[PET-OMat-S+D3(BJ) (machine-learned potential)] Mo3SSe4Te (space group Cm): cell volume per atom = 20.2 Å3/atom
[LDA] HfZr3Se7S (space group C2): cell volume per atom = 24.2 Å3/atom
[AM05] Co2RuAl3 (space group P-3m1): cell volume per atom = 11.9 Å3/atom
[PBE+D3(BJ)] In2Sb2SeTe5 (space group P1): cell volume per atom = 30.1 Å3/atom
[PBEsol] InGaAl2Sb4 (space group I-42m): cell volume per atom = 30.3 Å3/atom
[PBE] TaNbCN (space group Cm): cell volume per atom = 11.2 Å3/atom
[EAM (force field)] CoFe (space group P-6m2): cell volume per atom = 11.3 Å3/atom; vs measured: CoFe (Pm-3m): volume 11.66 Å³/atom (diffraction)
[MACE-MPA-0 (machine-learned potential)] MgZn2Cd3O6 (space group P3m1): cell volume per atom = 14.6 Å3/atom
[PET-OMat-S (machine-learned potential)] Ni2AlBi (space group Pmn21): cell volume per atom = 15.9 Å3/atom
[PBE] Y2O3 (yttrium oxide) (space group Pbcn): cell volume per atom = 14.3 Å3/atom; vs measured: Y2O3 (Ia-3): volume 14.87 Å³/atom (diffraction)
[PBE] Fe3Pt6NiAg2 (space group C2/m): cell volume per atom = 14.9 Å3/atom
[PBEsol] TaNbC2 (space group P-6m2): cell volume per atom = 12.9 Å3/atom
[RPBE] Pb2ZrTiO6 (space group Pmm2) (remark: doubtful: it relaxed to a cell whose proportions differ from the given one's by over 8%): cell volume per atom = 15.5 Å3/atom
[PBEsol] NiNbO4 (space group P2/c): cell volume per atom = 10.1 Å3/atom
[PBEsol] WMoN (space group I41md): cell volume per atom = 11.9 Å3/atom
[r²SCAN] In5Al2GaP3Sb5 (space group Pm): cell volume per atom = 29.2 Å3/atom